First-principles data

rhombohedral ordered ScI1.5Br1.5 (space group R3)
functional: PBE+D3(BJ)
lowest zone-centre optic mode frequency (negative when imaginary): 47.27 cm^-1
mean high-frequency relative permittivity: 4.902
long-wavelength refractive index n∞ averaged over polarisation directions: 2.214
extraordinary minus ordinary refractive index: -0.261

alpha-quartz SiO2 (space group P3_221), (0001) in-plane biaxial strain of +2.4%
functional: DFT (PBE)
CBM effective mass: 2.41 m0
experiment: SiO2 (amorphous): electron mass = 0.5 m_e (film, tunnelling effective mass, thermally grown thin oxide, Fowler-Nordheim tunnelling)

rhombohedral FeBiO3, (0001) in-plane biaxial strain of +1%
functional: DFT-LDA
calculated minimum vertical band gap: 1.133 eV

orthorhombic Cu3Co7 (space group Amm2), uniaxial strain ∥ [010]: +1%
functional: DFT (PBEsol)
magnetization M: 1.10 μB/atom

CuO (space group P42/mmc)
functional: TPSS
density of states N(E) averaged over approximately EF ± 0.2 eV: 0.545 states/eV per atom
mean Fermi velocity ⟨vF⟩: 3.049 10⁵ m/s

Pb3Cd2Se5 (space group C2/m), +1% biaxial strain in the (001) plane
functional: DFT (PBEsol)
volume: 26.2 Å³/atom

marcasite-type FeP2 (space group Pnnm)
functional: DFT (PBEsol)
CBM effective mass: 1.17 m0

monoclinic Zn2MgTe3 (space group Cm), [100] axis strained by +3%, remaining dimensions unchanged
functional: PBEsol0
calculated minimum vertical band gap: 2.593 eV

triclinic MoKS2 (space group P-1), uniaxial strain ∥ [100]: +1%
functional: DFT (PBEsol)
unit-cell edge length a: 6.823 Å
length of lattice vector b: 6.887 Å
c: 7.460 Å
theoretical density: 4.328 g/cm3
average nearest-neighbor distance ⟨dNN⟩: 2.545 Å
d_min(S–first shell): 2.359 Å

Sc5In2N7 (space group C2/m), -1.5% biaxial strain in the (001) plane
functional: r2SCAN meta-GGA
volume: 11.6 Å³/atom

cubic perovskite AlYO3 (space group Pm-3m), under an applied pressure of 15 GPa
functional: GW (G₀W₀@PBE)
calculated bandgap: 4.70 eV

tetragonal AgTlI2 (space group P4/mmm)
functional: RPBE
remark: without LO-TO splitting
highest Γ-point phonon frequency: 84 cm^-1

tetragonal Pb2Os2Ho (space group I4/mmm)
functional: DFT (PBEsol)
theoretical density: 14.23 g/cm3
average nearest-neighbor distance ⟨dNN⟩: 2.801 Å
unit-cell edge length a: 4.416 Å
c: 11.49 Å
⟨d⟩ from the Pb site to its 5 NNs: 2.682 Å

monoclinic ordered MoS0.75Te1.25 (space group Pm), (001) plane strained biaxially by +3%, remaining dimensions unchanged
functional: PBE+D3(BJ)
remark: doubtful
elastic strain energy: 21.44 meV/atom

fcc Rh
functional: DFT (PBE)
volume: 14.0 Å³/atom
experiment: volume = 13.75 Å³/atom (diffraction)

monoclinic ordered Co2Si0.75Ge0.25 (space group Pm), (001) in-plane biaxial strain of +1%
functional: DFT (PBE)
volume: 11.0 Å³/atom

Li2TaNbO6 (space group R-3), +0.5% uniaxial strain along [11-20]
functional: revPBE
remark: doubtful
CBM effective mass: 0.62 m0

monoclinic InNiPt2 (space group C2/m)
functional: DFT-LDA
theoretical density: 15.89 g/cm3
average nearest-neighbor distance ⟨dNN⟩: 2.666 Å
unit-cell edge length a: 8.865 Å
length of lattice vector b: 2.909 Å
c: 4.680 Å
conventional-cell β: 102.5 deg

cubic Ga3SbN4 (space group P-43m), keeping the Ga3AlN4 lattice
functional: RPBE
density of states N(E) averaged over approximately EF ± 0.2 eV: 0.357 states/eV per atom

rutile TiO2 (space group P4_2/mnm), under +1.5% shear between [100] and [001]
functional: MACE-MPA-0 (machine-learned potential)
elastic strain energy: 0.818 meV/atom
τ: 1.634 GPa

trigonal ordered In0.5Ga0.5P (space group P3m1), (0001) in-plane biaxial strain of -2.4%
functional: DFT (PBEsol)
remark: doubtful
mean high-frequency relative permittivity: 10.71
long-wavelength refractive index n∞ averaged over polarisation directions: 3.272

Mg3SSeTe (space group Imm2)
functional: DFT-LDA
volume: 26.8 Å³/atom

tetragonal In2Ni9Pr (space group P4/mbm)
functional: DFT (PBE)
volume: 13.9 Å³/atom

CsCl-type AlRu, under an applied pressure of 3 GPa
functional: PET-MAD-S 1.6 (machine-learned potential)
remark: without LO-TO splitting
highest Γ-point phonon frequency: 330 cm^-1